Q: What does AM05 give for YRu2GeSi (space group I4mm)?
A: The formation energy is -0.80 eV/atom.

Task: estimate the r2SCAN+SOC result for Y4P3Sb (space group Cmmm).
Answer: formation energy -1.72 eV/atom

Task: estimate the SevenNet-l3i5 (machine-learned potential) result for NiHf (space group P21/m) (remark: doubtful).
Answer: formation energy -0.54 eV/atom
Experimentally, NiHf (Cmcm) has a formation enthalpy of -96.6 kJ/mol, or -0.5006 eV/atom (298 K, direct synthesis calorimetry).

Task: estimate the BLYP result for CuRh (space group No. 141).
Answer: formation energy 0.07 eV/atom